DFT (LDA) gives AlBN2 [Pmc21] (+2% uniaxial strain along [100]) a calculated band gap of 4.35 eV.
DFT (LDA) gives the tantalum molybdenum oxide TaMoO4 [P2_1/c] a formation enthalpy of -2.63 eV per atom.
PBE+U predicts that BiMn3O6 [P63mc] has a largest atomic spin magnetic moment of 3.900 μB.
DFT-PBEsol gives the calcium tin oxide CaSnO2 [Pmma] a calculated band gap of 0.71 eV.
GW (G0W0@PBE) predicts that CdI2-type MgI2 (ε_biax = +2.4% in the (0001) plane) has a calculated minimum direct energy gap of 4.939 eV.
DFT-PBE gives zinc blende CdS (ε_biax = +2% in the (001) plane) a calculated minimum direct energy gap of 0.929 eV. As measured, unstrained CdS (sphalerite, F-43m) has a band gap of 2.4 eV.
DFT-PBEsol predicts that TaVC [P3m1] has a formation enthalpy of -0.54 eV per atom.
LAK gives LiCa2LaTi4O12 [I4/mmm] (at p = 16 GPa) an effective mass of electrons of 0.59 m_e.
TPSS gives Pd [Fm-3m] a stiffness matrix element C44 of 77.51 GPa, a Poisson's ratio from the Hill-averaged bulk and shear moduli of 0.378, an isotropic aggregate VP of 4.680 km/s, a S-wave velocity of the polycrystalline material of 2.075 km/s and a Debye temperature from elastic constants of 283.3 K. In the lab, it shows a C44 of 71.37 GPa (single crystal, 293 K, ultrasonic), a Poisson's ratio of 0.39 (polycrystal, 295 K), a longitudinal speed of sound of 4540 m/s (fcc, 293 K), a transverse speed of sound of 1932 m/s (polycrystal, 293 K) and a Debye temperature of 275 K (fcc, 298 K, calorimetric).
WC gives intermetallic Zr2TaCo3 [Cm] a DOS within ~0.4 eV of EF of 0.982 states/eV per atom, a spin polarization near the Fermi level of -13.38 % and a largest atomic spin magnetic moment of 1.067 μB.
DFT-PBE gives the hafnium titanium oxide HfTi3O8 [Cm] (at p = 10 GPa) a lattice constant a of 12.40 Å, a b lattice parameter of 3.794 Å, a cell parameter along the c axis of 8.571 Å, a ρ_calc of 5.159 g/cm³, a mean nearest-neighbor separation of 1.842 Å and a shortest Hf–neighbor distance in the first coordination shell of 1.903 Å.
vdW-DF gives Mo2Nb4C3N3 [P3m1] a cell volume per atom of 11.1 Å^3/atom.
MACE-MPA-0 (machine-learned potential) gives Ag3Cl2Br [P-6m2] (remark: without LO-TO splitting) an ω_max(Γ) of 202 cm⁻¹.
DFT (r2SCAN) predicts that Cu2CoSiS4 [I-42m] (ε_biax = -0.8% in the (001) plane) has a lattice constant a of 5.144 Å, a cell parameter along the c axis of 10.53 Å, a ρ_calc of 4.083 g/cm³, a mean nearest-neighbor separation of 2.199 Å, a shortest S–neighbor distance in the first coordination shell of 2.152 Å and a maximum distance from S to its first-shell neighbors of 2.291 Å. Experimentally, unstrained Cu2CoSiS4 (stannite, I-42m) has a = 5.27, c = 10.327 Å (300 K). Experimentally, unstrained Cu2CoSiS4 (tetragonal, I-42m) has a density of 3.96 g/cm³ (calculated from X-ray cell).
DFT-PBEsol gives intermetallic Fe3Cu4In [Pmmm] a formation enthalpy of 0.16 eV per atom.
PET-OMat-S (machine-learned potential) predicts that LuTaP2Cl2 [R-3m] has a stiffness matrix element C44 of 24.83 GPa.
vdW-DF-cx predicts that LaFeSi [P4/nmm] (-4.5% uniaxial strain along [001]) has a DOS within ~0.2 eV of EF of 0.873 states/eV per atom, a strain energy per atom of 10.56 meV per atom and a uniaxial stress σ (positive in tension) of -4.161 GPa.
HSE06@PBE predicts that the indium gallium aluminum nitride InGaAl2N4 [Pm] ([100] axis strained uniaxially by +0.75%) has a calculated minimum direct energy gap of 2.802 eV.
DFT-PBEsol predicts that WMoGeSi3 [Cm] has a formation enthalpy of -0.41 eV per atom.
DFT-PBE gives Au3Cu [Pm-3m] a lattice constant a of 4.045 Å, a ρ_calc of 16.42 g/cm³, a mean nearest-neighbor separation of 2.860 Å, a shortest Cu–neighbor distance in the first coordination shell of 2.860 Å and a maximum distance from Cu to its first-shell neighbors of 2.860 Å. Experiment gives it a = 3.965 Å (diffraction).
DFT-PBE predicts that GeSiO4 [Cm] (-2% biaxial strain in the (100) plane) has an effective mass of electrons of 0.65 m_e.
DFT-PBE gives the hafnium zirconium platinum selenide HfZrPtSe6 [P3m1] a DOS within ~0.2 eV of EF of 0.120 states/eV per atom.
DFT-PBEsol gives Co2PtNi [C2/m] a net magnetization of 1.09 μB per atom.
hybrid DFT (HSE06) gives the cadmium indium oxide CdIn2O4 [Imma] a calculated minimum direct energy gap of 1.632 eV.